Computed values

At the HSEsol level, AlFe₂ (#164) shows a calculated energy band gap of 0.00 eV.
According to LDA+U, MnPb₂O₂Cl₂ (#139) has a calculated energy band gap of 0.00 eV.
According to DFT (r2SCAN), AuSc₂Mg (#123) has a calculated energy band gap of 0.00 eV.
According to hybrid DFT (HSE06), Ag₃LiPd₄Zr₄ (#44) has a calculated energy band gap of 0.00 eV.
At the DFT-LDA level, Sn₂Cu₄Ti₃ (#189) shows a calculated energy band gap of 0.00 eV.
At the MGGAC level, MgPb2S2Se (I4/mmm) shows a calculated energy band gap of 1.63 eV.
According to hybrid DFT (HSE06), V2CuSi (P4/mmm) has a calculated energy band gap of 0.00 eV.
According to hybrid DFT (HSE06), Zr₂As (#139) (under uniaxial strain of +2% in the [001] direction) has a calculated energy band gap of 0.00 eV.
According to DD-RSH-CAM, Bi₂O₂Se (#139) (under uniaxial strain of -0.5% in the [100] direction) has a calculated energy band gap of 1.08 eV.
At the mBJ level, Al₂TeSe₄ (#87) (under uniaxial strain of -3% in the [110] direction) shows a calculated energy band gap of 1.87 eV.
At the HISS level, Sc₃SbSe₂Te₄ (#160) shows a calculated energy band gap of 0.79 eV.
At the B1WC level, chalcopyrite AlAgS₂ shows a calculated energy band gap of 3.07 eV. In experiments on AlAgS2 (I-42d), the band gap is 3.13 eV (single crystal, room-temperature gap).
At the DFT (r2SCAN) level, AlNi₂AgO₄ (#121) (remark: doubtful: the run may have ended in a false, metastable or unconverged electronic or spin state) shows a calculated energy band gap of 0.00 eV.
According to HSEsol+SOC, LaCuMg (#189) has a calculated energy band gap of 0.00 eV.
At the PBE0 level, ZnAg₂SiTe₄ (#121) shows a calculated energy band gap of 1.52 eV.
According to hybrid DFT (HSE06), TlGa3Te4S4 (P1) has a calculated energy band gap of 0.79 eV.
According to hybrid DFT (HSE06), Sc2AgAl (P4/mmm) (on the lattice of Sc2CuAl) has a calculated energy band gap of 0.00 eV.
According to TASK, RbMgAs (P4/nmm) has a calculated energy band gap of 3.32 eV.
At the TASK level, TiCsO₆Br (#149) (keeping the CsTiO₆I lattice) shows a calculated energy band gap of 1.65 eV.
At the HISS+SOC level, ZnPbMg₂Se₄ (#121) shows a calculated energy band gap of 1.70 eV.
At the DFT (r2SCAN) level, Pt₃Ru (#47) shows a calculated energy band gap of 0.00 eV.
According to DFT (r2SCAN), ordered Hf₀.₅Ti₀.₅SeTe (#156) (under biaxial strain of +2% in the (0001) plane, other dimensions fixed) has a calculated energy band gap of 0.00 eV.
According to hybrid DFT (HSE06), TiO₂ (#227) has a calculated energy band gap of 3.31 eV. In the lab, TiO2 (anatase, I41/amd) shows a band gap of 3.2 eV.
According to DFT (r2SCAN), MoRu2 (P63/mmc) has a calculated energy band gap of 0.00 eV.
According to hybrid DFT (HSE06), half-Heusler PtHfGe has a calculated energy band gap of 1.53 eV.
At the PBE0 level, ordered Cs₀.₅Rb₀.₅LiSnS₂ (#8) (remark: doubtful: it relaxed to a cell whose proportions differ from the given one's by over 8%) shows a calculated energy band gap of 2.75 eV.
According to hybrid DFT (HSE06), ordered AuBr₀.₂₅Cl₀.₇₅ (#38) has a calculated energy band gap of 1.77 eV.
According to optB88-vdW, ZnSe (#160) has a calculated energy band gap of 1.22 eV. In experiments on ZnSe (cubic, F-43m), the band gap is 2.67 eV (300 K).
At the DFT (PBEsol) level, LaZnAl (C2/m) (on the lattice of LaNiAl) shows a calculated energy band gap of 0.00 eV.
At the r2SCANh level, AuScS2 (R-3m) shows a calculated energy band gap of 2.08 eV.
According to hybrid DFT (HSE06), Al₃CuP₂S₂ (#115) has a calculated energy band gap of 2.27 eV.
At the optB88-vdW level, AlGa₃B₃N₇ (#160) (P = 12 GPa) shows a calculated energy band gap of 2.92 eV.